Compound & Symmetry & Theory & Result & expt. \\
\hline
Tl$_3$YSn$_2$Se$_6$ & C2/m, No. 12 & r2SCAN+rVV10 & unscreened Drude ħω_p 2.08 eV; unscreened plasma energy (minimum over polarisation directions) 1.75 eV; lowest bulk plasmon energy 15.05 eV; solar energy absorption of an opaque layer 66 %; daylight transmission at 10 nm thickness 43 %; width of the photon-energy range with hyperbolic dispersion 0.00 eV & - \\
ScPdAuAl & F-43m, No. 216 & r²SCAN & unscreened Drude ħω_p 5.77 eV; lowest bulk plasmon energy 12.82 eV; LSPR quality factor −ε′/ε″ (λ = 633 nm) 1.3; solar energy absorption of an opaque layer 35 %; daylight transmission at 10 nm thickness 53 %; interband ε$_2$ averaged over 800–2500 nm 35 & - \\
monoclinic Ta$_6$S & - & r²SCAN & unscreened Drude ħω_p 1.51 eV; unscreened plasma energy (minimum over polarisation directions) 1.38 eV; lowest bulk plasmon energy 22.21 eV; solar energy absorption of an opaque layer 42 %; daylight transmission at 10 nm thickness 17 %; width of the photon-energy range with hyperbolic dispersion 0.00 eV & - \\
Ta$_8$Mo & I4/mmm, No. 139 & r²SCAN & unscreened Drude ħω_p 6.74 eV; unscreened plasma energy (minimum over polarisation directions) 6.03 eV; lowest bulk plasmon energy 22.77 eV; LSPR quality factor −ε′/ε″ (λ = 633 nm) 0.16; solar energy absorption of an opaque layer 34 %; daylight transmission at 10 nm thickness 34 % & - \\
Th$_2$BeC$_2$ & I4/mmm, No. 139 & r²SCAN & unscreened Drude ħω_p 5.24 eV; unscreened plasma energy (minimum over polarisation directions) 4.65 eV; lowest bulk plasmon energy 15.09 eV; LSPR quality factor −ε′/ε″ (λ = 633 nm) 0.16; solar energy absorption of an opaque layer 50 %; daylight transmission at 10 nm thickness 46 % & - \\
Rh$_2$Zn$_3$ & P4/m, No. 83 & r²SCAN & unscreened Drude ħω_p 4.46 eV; lowest bulk plasmon energy 14.49 eV; LSPR quality factor −ε′/ε″ (λ = 633 nm) 0.20; solar energy absorption of an opaque layer 42 %; daylight transmission at 10 nm thickness 27 %; width of the photon-energy range with hyperbolic dispersion 0.00 eV & - \\
Sc2Pd2Al & Immm & r²SCAN & unscreened Drude ħω_p 4.37 eV; unscreened plasma energy (minimum over polarisation directions) 2.30 eV; lowest bulk plasmon energy 12.64 eV; LSPR quality factor −ε′/ε″ (λ = 633 nm) 0.39; solar energy absorption of an opaque layer 42 %; daylight transmission at 10 nm thickness 38 % & - \\
Ta$_2$MoCo & P4/mmm, No. 123 & r²SCAN & unscreened Drude ħω_p 4.58 eV; lowest bulk plasmon energy 21.92 eV; solar energy absorption of an opaque layer 42 %; daylight transmission at 10 nm thickness 15 %; width of the photon-energy range with hyperbolic dispersion 0.00 eV; interband ε$_2$ averaged over 800–2500 nm 28 & - \\
ordered Sr$_{0.5}$Ca$_{0.5}$NiP & P-3m1, No. 164 & r²SCAN & unscreened Drude ħω_p 4.55 eV; unscreened plasma energy (minimum over polarisation directions) 0.77 eV; lowest bulk plasmon energy 3.01 eV; width of the transparent window on the high-energy side of the plasmon 0.00 eV; LSPR quality factor −ε′/ε″ (λ = 633 nm) 0.17; solar energy absorption of an opaque layer 46 % & - \\
Sc$_3$S$_2$ & R-3c, No. 167 & r²SCAN & unscreened Drude ħω_p 2.73 eV; unscreened plasma energy (minimum over polarisation directions) 2.48 eV; lowest bulk plasmon energy 4.31 eV; width of the transparent window on the high-energy side of the plasmon 0.00 eV; LSPR quality factor −ε′/ε″ (λ = 633 nm) 0.15; solar energy absorption of an opaque layer 50 % & - \\
Y$_4$GaN$_3$ & P6$_3$/mmc, No. 194 & r²SCAN & unscreened Drude ħω_p 3.47 eV; unscreened plasma energy (minimum over polarisation directions) 0.90 eV; lowest bulk plasmon energy 13.07 eV; solar energy absorption of an opaque layer 57 %; daylight transmission at 10 nm thickness 57 %; width of the photon-energy range with hyperbolic dispersion 0.55 eV & - \\
Hf$_2$Zr$_3$Ni$_2$ & C2/m, No. 12 & r²SCAN & unscreened Drude ħω_p 2.74 eV; unscreened plasma energy (minimum over polarisation directions) 2.44 eV; lowest bulk plasmon energy 16.35 eV; LSPR quality factor −ε′/ε″ (λ = 633 nm) 0.01; solar energy absorption of an opaque layer 41 %; daylight transmission at 10 nm thickness 20 % & - \\
Y$_2$Pd$_4$P$_3$ & I-4m2, No. 119 & r²SCAN & unscreened Drude ħω_p 2.90 eV; unscreened plasma energy (minimum over polarisation directions) 0.88 eV; lowest bulk plasmon energy 16.38 eV; solar energy absorption of an opaque layer 49 %; daylight transmission at 10 nm thickness 29 %; width of the photon-energy range with hyperbolic dispersion 0.17 eV & - \\
Ni3Zn2Si & Cmmm & r²SCAN & unscreened Drude ħω_p 5.98 eV; unscreened plasma energy (minimum over polarisation directions) 5.61 eV; lowest bulk plasmon energy 17.50 eV; LSPR quality factor −ε′/ε″ (λ = 633 nm) 0.42; solar energy absorption of an opaque layer 36 %; daylight transmission at 10 nm thickness 42 % & - \\
Er2Pd2Pb & P4/mbm & r²SCAN & unscreened Drude ħω_p 4.50 eV; unscreened plasma energy (minimum over polarisation directions) 3.77 eV; lowest bulk plasmon energy 13.32 eV; LSPR quality factor −ε′/ε″ (λ = 633 nm) 0.03; solar energy absorption of an opaque layer 40 %; daylight transmission at 10 nm thickness 25 % & - \\
Ti$_3$Rh$_4$Ga & Pmma, No. 51 & r²SCAN & unscreened Drude ħω_p 3.20 eV; unscreened plasma energy (minimum over polarisation directions) 1.98 eV; lowest bulk plasmon energy 12.34 eV; solar energy absorption of an opaque layer 45 %; daylight transmission at 10 nm thickness 23 %; width of the photon-energy range with hyperbolic dispersion 0.00 eV & - \\
Ba2Pt4CuSb3 & P-4m2 & r²SCAN & unscreened Drude ħω_p 4.00 eV; unscreened plasma energy (minimum over polarisation directions) 2.98 eV; lowest bulk plasmon energy 12.23 eV; solar energy absorption of an opaque layer 48 %; daylight transmission at 10 nm thickness 31 %; width of the photon-energy range with hyperbolic dispersion 0.00 eV & - \\
ordered Zr$_{0.5}$Ti$_{0.5}$Ta & F-43m, No. 216 & r²SCAN & unscreened Drude ħω_p 5.75 eV; lowest bulk plasmon energy 13.12 eV; LSPR quality factor −ε′/ε″ (λ = 633 nm) 0.35; solar energy absorption of an opaque layer 38 %; daylight transmission at 10 nm thickness 39 %; interband ε$_2$ averaged over 800–2500 nm 35 & - \\
HfZrPd2Au2In2 & P-4m2 & r²SCAN & unscreened Drude ħω_p 4.95 eV; lowest bulk plasmon energy 12.66 eV; solar energy absorption of an opaque layer 46 %; daylight transmission at 10 nm thickness 34 %; width of the photon-energy range with hyperbolic dispersion 0.00 eV; interband ε$_2$ averaged over 800–2500 nm 24 & - \\
Y3Cu5 & Cmcm & r²SCAN & unscreened Drude ħω_p 3.19 eV; unscreened plasma energy (minimum over polarisation directions) 2.30 eV; lowest bulk plasmon energy 12.97 eV; LSPR quality factor −ε′/ε″ (λ = 633 nm) 1.1; solar energy absorption of an opaque layer 33 %; daylight transmission at 10 nm thickness 40 % & - \\
Ti$_3$Mn$_3$GeSi$_2$ & P-62m, No. 189 & r²SCAN & unscreened Drude ħω_p 2.33 eV; unscreened plasma energy (minimum over polarisation directions) 1.65 eV; lowest bulk plasmon energy 18.20 eV; LSPR quality factor −ε′/ε″ (λ = 633 nm) 0.09; solar energy absorption of an opaque layer 46 %; daylight transmission at 10 nm thickness 26 % & - \\
Y2In3Sn3 & Pmmm & r²SCAN & unscreened Drude ħω_p 6.47 eV; lowest bulk plasmon energy 12.95 eV; LSPR quality factor −ε′/ε″ (λ = 633 nm) 0.68; solar energy absorption of an opaque layer 25 %; daylight transmission at 10 nm thickness 18 %; width of the photon-energy range with hyperbolic dispersion 0.00 eV & - \\
Y$_2$Rh$_2$Zn$_3$ & C2/m, No. 12 & r²SCAN & unscreened Drude ħω_p 3.89 eV; unscreened plasma energy (minimum over polarisation directions) 3.44 eV; lowest bulk plasmon energy 12.91 eV; LSPR quality factor −ε′/ε″ (λ = 633 nm) 0.28; solar energy absorption of an opaque layer 40 %; daylight transmission at 10 nm thickness 30 % & - \\
Ti$_2$Pd$_6$Pt & C2/m, No. 12 & r²SCAN & unscreened Drude ħω_p 3.05 eV; unscreened plasma energy (minimum over polarisation directions) 2.69 eV; lowest bulk plasmon energy 9.08 eV; solar energy absorption of an opaque layer 37 %; daylight transmission at 10 nm thickness 9 %; width of the photon-energy range with hyperbolic dispersion 0.00 eV & - \\
HoAu$_3$ & Pmmn, No. 59 & r²SCAN & unscreened Drude ħω_p 4.92 eV; unscreened plasma energy (minimum over polarisation directions) 4.46 eV; lowest bulk plasmon energy 12.41 eV; LSPR quality factor −ε′/ε″ (λ = 633 nm) 0.57; solar energy absorption of an opaque layer 35 %; daylight transmission at 10 nm thickness 33 % & - \\
Y$_4$GaAl$_{12}$ & Im-3m, No. 229 & r²SCAN & unscreened Drude ħω_p 4.22 eV; lowest bulk plasmon energy 14.52 eV; LSPR quality factor −ε′/ε″ (λ = 633 nm) 0.47; solar energy absorption of an opaque layer 31 %; daylight transmission at 10 nm thickness 15 %; interband ε$_2$ averaged over 800–2500 nm 54 & - \\
Zr$_3$Cu$_2$Zn & P4/mmm, No. 123 & r²SCAN & unscreened Drude ħω_p 3.33 eV; unscreened plasma energy (minimum over polarisation directions) 3.02 eV; lowest bulk plasmon energy 14.67 eV; LSPR quality factor −ε′/ε″ (λ = 633 nm) 0.08; solar energy absorption of an opaque layer 43 %; daylight transmission at 10 nm thickness 26 % & - \\
Fe$_2$PtGa & P4/mmm, No. 123 & r²SCAN & unscreened Drude ħω_p 5.10 eV; unscreened plasma energy (minimum over polarisation directions) 4.04 eV; lowest bulk plasmon energy 17.37 eV; LSPR quality factor −ε′/ε″ (λ = 633 nm) 0.27; solar energy absorption of an opaque layer 38 %; daylight transmission at 10 nm thickness 24 % & - \\
Y$_2$ZnIn$_3$ & Pmm2, No. 25 & r²SCAN & unscreened Drude ħω_p 4.20 eV; unscreened plasma energy (minimum over polarisation directions) 3.73 eV; lowest bulk plasmon energy 12.89 eV; solar energy absorption of an opaque layer 44 %; daylight transmission at 10 nm thickness 19 %; width of the photon-energy range with hyperbolic dispersion 0.00 eV & - \\
CaZn$_{12}$ & I4/mmm, No. 139 & r²SCAN & unscreened Drude ħω_p 6.17 eV; unscreened plasma energy (minimum over polarisation directions) 5.38 eV; lowest bulk plasmon energy 11.65 eV; LSPR quality factor −ε′/ε″ (λ = 633 nm) 0.50; solar energy absorption of an opaque layer 24 %; daylight transmission at 10 nm thickness 12 % & - \\
SrMo$_6$Te$_8$ & R-3, No. 148 & r2SCAN+rVV10 & unscreened Drude ħω_p 1.11 eV; unscreened plasma energy (minimum over polarisation directions) 0.81 eV; lowest bulk plasmon energy 18.45 eV; solar energy absorption of an opaque layer 61 %; daylight transmission at 10 nm thickness 31 %; width of the photon-energy range with hyperbolic dispersion 0.00 eV & - \\
platinum silicide (PtSi) & I4/mcm, No. 140 & r²SCAN & unscreened Drude ħω_p 3.18 eV; unscreened plasma energy (minimum over polarisation directions) 2.67 eV; lowest bulk plasmon energy 1.50 eV; width of the transparent window on the high-energy side of the plasmon 0.00 eV; solar energy absorption of an opaque layer 61 %; daylight transmission at 10 nm thickness 49 % & PtSi (Pnma): plasma energy = 3.69 eV (film, IR ellipsometry) \\